orthorhombic B5N3Sb2 (Imm2) by PBEsol+SOC => mean atomic volume 10.6 Å^3/atom
trigonal V2TiSiC4 (P3m1) by vdW-DF3-opt1 => calculated band gap 0.00 eV
NiPt5Fe2 (I4/mmm) by PBEsol (remark: without LO-TO splitting) => highest optical phonon frequency at Γ 233 cm^-1
tetragonal Sc3Cu2Al (P4/mmm) by LDA => heat of formation -0.36 eV atom⁻¹
NaAgYInI6 (R3) by HSE06 => calculated band gap 3.27 eV
monoclinic Li2MgSnS4 (P2/m) by vdW-DF2 => calculated direct band gap 0.310 eV
trigonal K2PdC2 (P-3m1) by PBEsol => mean atomic volume 23.2 Å^3/atom
cubic Ca2PdAu (Fm-3m), biaxial ε∥ = +0.5%, (110) plane by r2SCAN => mean atomic volume 22.7 Å^3/atom
monoclinic MgPb2Sn3Te6 (C2/m) by PBEsol => electron band mass 0.19 m_e
27R-SiC (R3m), -1% uniaxial strain along [0001] by PBEsol => mean atomic volume 10.3 Å^3/atom; vs experimental value: unstrained SiC (27-layer polytype, R3m): volume = 10.34 Å³/atom (diffraction)
trigonal Ta4Ga2CN (P-3m1), with the lattice vectors of Ta4Al2CN by r2SCAN => mean density of states in a window of roughly ±0.2 eV centred on EF 0.291 states/eV per atom
tetragonal RuNiZn2 (P4/mmm) by vdW-DF => mean atomic volume 13.5 Å^3/atom
orthorhombic W2SiGe (Cmmm) by PBEsol => mean atomic volume 14.8 Å^3/atom
monoclinic FeC2N2S2 (C2/m) by HISS (remark: not the ground state) => largest local spin magnetic moment μ_spin 3.494 μB; vs experimental value: ordered moment = 4.95 μB (for Fe, 10 K, neutron powder diffraction)
monoclinic Cs2SrSn2Se4 (C2/m) by DD-r²SCANH => calculated band gap 1.63 eV
monoclinic ZrNbSe4 (P2/m) by rVV10 => density 5.727 g/cm³, mean NN distance 2.663 angstrom, a 6.220 angstrom, length of lattice vector b 3.661 angstrom, lattice parameter c 6.367 angstrom, conventional unit cell angle β 90.07 deg